| Formula | Space group | System | Theory | Remark | Result | measured |
|---|---|---|---|---|---|---|
| Ba4PdAu (001) surface | C2/c | 9.5 Å slab | optB88-vdW | doubtful: it includes the strain energy of another functional's geometry | E_surf 0.53 J/m² | - |
| MgLaNO (100) surface | Pca21 | 14.2 Å slab | PBEsol | - | conduction band minimum below the vacuum level 1.99 eV | - |
| TiRh6Au2 | Immm | - | PET-OMat-S (machine-learned potential) | - | bulk modulus B 201 GPa | - |
| LiNbO3-type ZnSnO3 | - | C(O) defect, substituted fraction x = 1/24 | PBEsol | - | net μ_spin per cell 2 μ_B; largest local magnetic moment (spin contribution) 0.945 μ_B | - |
| TaNiSi | R-3m | - | r2SCAN+SOC | - | DOS near E_F (about ±0.4 eV) 0.502 states/eV per atom | - |
| AuBi | Fm-3m | (110) surface, 18.6 Å film | HSE06 | - | DOS near E_F (about ±0.2 eV) 0.421 states/eV per atom | - |
| B20 PdGa | - | - | HSE06 | doubtful: it includes the strain energy of another functional's geometry | ΔH_f -0.83 eV atom⁻¹ | formation enthalpy -143.2 kJ/mol (powder, direct synthesis calorimetry) |
| ordered PdIn0.5Ga0.5 | P4/mmm | Sn(In) defect, substituted fraction x = 1/8 | r2SCAN | - | DOS near E_F (about ±0.4 eV) 0.311 states/eV per atom | - |
| In5Ga2P4As3 | Cm | neutral Va(As) defect (site 3 of 3), 42-atom supercell, referenced to the pure elements | r2SCAN+rVV10 | doubtful | E_f 2.49 eV | - |
| SrMn2F6 (10-11) surface | P-31m | 14.0 Å slab | r2SCAN+rVV10 | - | conduction band minimum below the vacuum level 2.45 eV | - |
| SrMgAuAg | R3m | (11-20) surface, 14.0 Å film | PBEsol | - | E_surf 0.81 J/m² | - |
| Zr2AgIn | P4/mmm | neutral Va(Zr) defect, 32-atom supercell, referenced to the pure elements | PBEsol | - | E_f 2.00 eV | - |
| CsAu2P (010) surface | Cmcm | 14.4 Å slab | HSE06 | - | calculated band gap 1.68 eV | - |
| TiZrTaSe6 | R3 | two-dimensional structure, 2-layer-thick film | vdW-DF-cx | - | work function 5.15 eV | - |
| InAl3N4 | R3m | (11-20) surface, 6.4 Å film | PBEsol | - | E_surf 1.84 J/m² | - |
| ordered Ga0.75Al0.25As | P3m1 | - | r2SCAN | - | unit-cell edge length a 3.997 Å; c-axis length 13.17 Å; crystallographic density D_x 4.882 g/cm³; mean nearest-neighbour distance 2.452 Å; shortest interatomic distance 2.449 Å | - |